RhTa in P21/m, No. 11 by LDA (remark: doubtful: it includes the strain energy of another functional's geometry) -> formation energy per atom -0.45 eV per atom
CsRbK2Pt2Te4 in C2 by HSE06 -> calculated energy gap 1.66 eV
HfAs2 in Pnma by r²SCAN -> DOS within ~0.4 eV of E_F 0.125 states/eV per atom
Al3CoW2 in R-3m, No. 166 by PBEsol -> formation energy per atom -0.24 eV per atom
Pt2Cr in Cmcm, No. 63 by SevenNet-0 (machine-learned potential) -> mean atomic volume 14.6 Å³/atom
V5MnB8 in C2, No. 5, -0.5% biaxial strain in the (100) plane by PBEsol -> longest B bond length in the first coordination shell 1.752 Å, perpendicular strain ε_⊥ along the (100) normal 0.128 %
B2 CuPd in Pm-3m, No. 221 by MS1 -> mean atomic volume 13.0 Å³/atom [experimental value: volume 13.34 Å³/atom (diffraction)]
W2PtCo2Si4 in P3m1 by HSE03+SOC -> calculated energy gap 0.00 eV
brookite TiO2 in Pbca, +6.75% shear strain between [010] and [001] by CHGNet 0.3.0 (machine-learned potential) -> E_strain 8.855 meV per atom, τ_shear 3.854 GPa
Np in P4/nmm, No. 129, +3.6% biaxial strain in the (001) plane by r²SCAN -> perpendicular strain ε_⊥ along the (001) normal -3.854 %
CaO2 in I4/mmm, No. 139, at 8 GPa by LDA -> mean atomic volume 10.5 Å³/atom
Sn4Ir4MgLi in Pmm2, No. 25, +0.75% biaxial strain in the (001) plane by r²SCAN -> longest Mg bond length in the first coordination shell 3.249 Å, perpendicular strain ε_⊥ along the (001) normal -0.890 %